We ran r2SCAN on Na2SiO3 [Cmc21] and found that its volume is 12.7 Å^3/atom. Measurements on Na2SiO3 (Cmc21) find a volume of 12.58 Å³/atom (diffraction).
We ran LDA on monoclinic zinc tungsten oxide and found that its static dielectric constant is 17.9. As measured, ZnWO4 (P2/c) has a static permittivity of 15 (microwave permittivity).
When CsInCl<sub>3</sub> [I4/m] is calculated with r2SCAN+D4, the lattice parameter along the a axis is 16.982 Å and the c is 11.045 Å.
We ran vdW-DF-cx, under hydrostatic pressure on Mn3O4 [I41/amd] and found that its incompressibility is 128 GPa. As measured, Mn3O4 (I41/amd) has a bulk modulus of 137 GPa (hausmannite, powder, isothermal, pressure derivative assumed 4, static compression).
When Ca2CuO3 [Immm] is calculated with vdW-DF3-opt2, the calculated band gap is 0.19 eV. As measured, it has a band gap of 1.7 eV (electron spectroscopy).
When rock-salt RbBr [Fm-3m] (on the r2SCAN+rVV10 structure) is calculated with AFQMC, the binding energy per atom relative to free atoms is 3.14 eV per atom. Experimentally, it has a cohesive energy of 3.05 eV per atom.
When P-phase sodium metaniobate is calculated with HSEsol, the calculated min. direct gap is 3.81 eV. Measurements on it find a smallest direct gap of 4.45 eV (295 K, spectroscopic ellipsometry).
When wurtzite aluminium nitride is calculated with r2SCAN+rVV10, the static dielectric constant is 8.1. As measured, it has a static permittivity of 8.5 (wurtzite, 300 K).
When palladium(II) iodate [Pbca] (geometry optimized at the r²SCAN+rVV10 level) is calculated with DD-RSH-CAM with spin-orbit coupling, the calculated band gap is 4.27 eV.
We ran PBE0 on chalcopyrite copper gallium ditelluride [I-42d] and found that its formation enthalpy is -0.44 eV per atom. Experiment gives CuGaTe2 (I-42d) a formation enthalpy of -168.2 kJ/mol.
When CdCl2-type nickelous iodide is calculated with vdW-DF2, the formation enthalpy is -0.18 eV per atom. Measurements on it find a formation enthalpy of -22.4 kcal/mol, or -0.324 eV/atom (298 K).
When rock-salt lithium chloride [Fm-3m] is calculated with r2SCAN+D4, the static dielectric constant is 11.6. Experimentally, it has a static permittivity of 11.05 (NaCl type).
When spinel cadmium thiochromite [Fd-3m] is calculated with r2SCAN+D3 (remark: D3 may have made this false), the formation enthalpy is -1.05 eV per atom.
When manganese(II) metasilicate clinopyroxene is calculated with MS2, the G<sub>iso</sub> is 45.5 GPa, the orientation-averaged Young's modulus is 117 GPa, the Poisson's ratio (polycrystalline average) is 0.289, the c<sub>11</sub> is 135 GPa, the c<sub>12</sub> is 62.1 GPa and the c<sub>13</sub> is 61.9 GPa.
We ran PBE on fcc strontium and found that its G<sub>iso</sub> is 6.46 GPa, its orientation-averaged Young's modulus is 16.3 GPa, its Poisson's ratio (polycrystalline average) is 0.257, its c<sub>11</sub> is 14.2 GPa, its c<sub>12</sub> is 9.6 GPa and its c<sub>13</sub> is 9.6 GPa. In experiments on it, the shear modulus is 6.03 GPa, the Young's modulus is 15.7 GPa, the Poisson's ratio is 0.28 (α (A1), 298 K), the C11 is 14.7 GPa (single crystal, 298 K) and the C12 is 9.9 GPa (single crystal, 298 K).
We ran HSE06 on pyrite-type ruthenium diselenide (at the r2SCAN geometry) and found that its calculated band gap is 1.26 eV. Measurements on RuSe2 (Pa-3) find a band gap of 0.76 eV (single crystal, optical absorption).